Task: estimate the SevenNet-l3i5 (machine-learned potential) result for cubic PbTiO3 (Pm-3m).
Answer: speed of sound (longitudinal, polycrystalline) 5.954 km s⁻¹, shear sound speed (polycrystalline) 3.283 km s⁻¹ and Debye temperature (elastic) 469.0 K
In the lab, PbTiO3 (P4mm) shows a Debye temperature of 337 K (polycrystal, calorimetric, specific heat).